Simulation summary

With LDA+U, we obtain for Cu2InO4Sc (C2/m, monoclinic) ((100) plane strained biaxially by +3.6%) a computed bandgap energy of 1.3 eV.

With HSE06@PBE, we obtain for BaHg2Si2Te7 (Pc, monoclinic) (remark: doubtful: the gap is so narrow that the bands may be crossed or inverted) a computed bandgap energy of 0.1 eV.

As measured, MgO2Zn (alloy, P63mc) has a band gap of 4.5 eV (film). With GW (G0W0@PBE), we obtain for MgO2Zn (P-4m2, tetragonal) (-3% biaxial strain in (001), no Poisson relaxation) a computed bandgap energy of 4.1 eV.

Calculations on δ-AlHO2 (Pmn2_1, orthorhombic) with GW (G0W0@PBE) yield a computed bandgap energy of 8.8 eV.

Calculations on MoSeTe (P-6m2) (-4.5% biaxial strain in the (0001) plane, other dimensions held) with GW (G0W0@PBE) yield a computed bandgap energy of 0.7 eV.

With HSE06@PBE, we obtain for C4Si3Sn (P3m1, trigonal) a computed bandgap energy of 1.9 eV.

Calculations on Cl2Mg4NSb (I-4m2, tetragonal) with r²SCAN+D3(BJ) yield a computed bandgap energy of 1.1 eV.

With DFT-PBEsol, we obtain for CGeSi2 (P3m1, trigonal) ((0001) plane strained biaxially by +0.5%) a computed bandgap energy of 0.0 eV.

Calculations on AlCNa3Se (Ima2, orthorhombic) with HSE06@PBE yield a computed bandgap energy of 1.2 eV.

With PBE0@PBE, we obtain for CdZnIn4O8 (F-43m) a computed bandgap energy of 3.4 eV.

With rev-vdW-DF2, we obtain for MoReS3Se (P3m1, trigonal) (uniaxial [1-100] strain of +3%, laterally clamped) a computed bandgap energy of 0.0 eV.

Calculations on CoOPdTe (R3m, rhombohedral) with DFT-PBEsol yield a computed bandgap energy of 0.0 eV.